Calculated properties

PBE gives a (001)-oriented orthorhombic SrCuO2 surface (t_film = 8.0 Å) an ionization potential of 3.95 eV.
HSE06 predicts that a (11-20)-oriented h-tungsten(VI) oxide surface in P6/mmm (t_film = 12.4 Å) has an ionization potential of 8.05 eV.
HSE06 gives a sheet of GST124 (GeSb2Te4) in R3m (1L) (remark: doubtful) an electron affinity of 4.16 eV.
HSE06@PBE predicts that a (11-20)-oriented ordered K0.5Na0.5F surface in R-3m (t_film = 5.2 Å) has a calculated smallest direct gap of 6.519 eV.
PBE predicts that TiWC in P3m1 has a density of states within about 0.2 eV of the Fermi level of 0.327 states/eV per atom, a mean Fermi velocity of 2.187 10⁵ m/s, a shear modulus (Hill average) of 123.9 GPa, a Young's modulus (Hill average) of 317.7 GPa, an elastic constant C11 of 450.2 GPa and an elastic constant C12 of 160.5 GPa.
PBEsol predicts that the (110) face of trichromium silicide (Cr3Si) in Fm-3m (t_film = 8.0 Å) (remark: doubtful) has a surface energy of 2.77 J/m².
r2SCAN+D3(BJ) predicts that ordered ZrSe1.25S0.75 in P1 has a volume of 22.0 Å³ per atom.
PET-OMAD-S (machine-learned potential) predicts that a (11-20)-oriented ordered Sn0.25Ge0.75 surface in P3m1 (8.3 Å thick hydrogen-passivated film) has a surface energy relative to the bulk and H2 molecules of 0.323 J/m².
Experiment gives bulk Bi2TeSe2 (alloy, R-3m) a band gap of 0.25 eV (ARPES at 10-80 K). HSE06 predicts that a sheet of Bi2TeSe2 in C2/m (1L) has a calculated smallest direct gap of 1.735 eV.
PBE+D3(BJ) predicts that a sheet of tetragonal bismuth oxide iodide (3 ML) has an ionization potential of 6.28 eV.
LDA predicts that a sheet of HfSnS2Se2 in P2/m (2 ML) (remark: doubtful) has a work function of 6.35 eV.
PBEsol gives a neutral Al monovacancy in CuAlTi2O6 (copper aluminum titanium oxide) in R3 (40-atom supercell) a net spin moment of the cell of 3 μB and a largest spin moment on one atom of 0.511 μB.
PET-OMat-S (machine-learned potential) gives the Ru-Co-Ni-Al compound RuCoNiAl in F-43m a formation energy of -0.17 eV per atom.
In the lab, GeSe (Pnma) shows an electron affinity of 4.27 eV (ionisation energy less the band gap). LDA predicts that a sheet of orthorhombic germanium selenide (2 ML) has an electron affinity of 3.82 eV.
WC gives the (001) face of lithium niobate (LiNbO3) in C2/c (t_film = 19.6 Å) (remark: doubtful: it includes the strain energy of another functional's geometry) a surface energy of 2.48 J/m².
PBEsol predicts that niobium monocarbide (NbC) in P63/mmc (remark: doubtful) has a density of states within about 0.4 eV of the Fermi level of 0.434 states/eV per atom.